SrGaH5 in F-43m, fixed BaGaH5 cell by HSE (remark: without LO-TO splitting) => highest phonon wavenumber at q = 0 (without LO–TO splitting) 1836 cm⁻¹
ordered GaSe0.5S0.5 in P2/m by HSE => formation energy from the elements -0.64 eV atom⁻¹
Sn2Si3Ge3 in Cm by LDA (remark: doubtful: it includes the strain energy of another functional's geometry) => formation energy from the elements 0.11 eV atom⁻¹
ordered AlI0.5Cl0.5Br2 in P1 by rVV10 (remark: doubtful: it relaxed to a cell whose proportions differ from the given one's by over 8%) => CBM effective mass 0.82 m_e
Hf5C2Ge2Sn in R3m by LDA => electronic DOS in a window of about ±0.2 eV centered on the Fermi energy 0.538 states/eV per atom
Ba4Sr2Se3Te3 in P-1 by r2SCAN+rVV10 => mean atomic volume 37.5 Å3/atom
BiSbGeO5 in Cm, +1.6% uniaxial strain along [001] by GGA-PBEsol => strain-induced change in total energy 1.179 meV/atom, tension-positive uniaxial stress 1.644 GPa
TaTiW in Imma by PET-OMat-S (machine-learned potential) (remark: without LO-TO splitting) => highest phonon wavenumber at q = 0 (without LO–TO splitting) 414 cm⁻¹
NaCu3SSe in P3m1 by HSE => formation energy from the elements -0.51 eV atom⁻¹
SnHfO3 in R3m, initial structure: R3c by r²SCAN => ΔE relative to R3m -0.01 meV/atom
Sr3TiAl2O9 in P-3m1, -1% biaxial strain in the (0001) plane by HSE => theoretical band gap 0.00 eV
Ti4W5 in P-3m1 by EAM (force field) (remark: without LO-TO splitting) => highest phonon wavenumber at q = 0 (without LO–TO splitting) 298 cm⁻¹
RbRhSe2 in R3m by vdW-DF2 => CBM effective mass 0.38 m_e
ZrZnBi in I4/mmm by HISS+SOC => mean atomic volume 22.7 Å3/atom
ordered GeS0.5Te1.5 in Cm, +1.6% (001) biaxial strain, out-of-plane dimension fixed by HISS (remark: doubtful: a control may not isolate what it is meant to, or may not be quite as described) => theoretical direct gap E_g,dir 1.196 eV
zinc blende InSb, (111) biaxial strain, ε = +4.5% by r²SCAN => mean atomic volume 37.5 Å3/atom [experiment: unstrained InSb (F-43m): volume = 34.12 Å³/atom (diffraction)]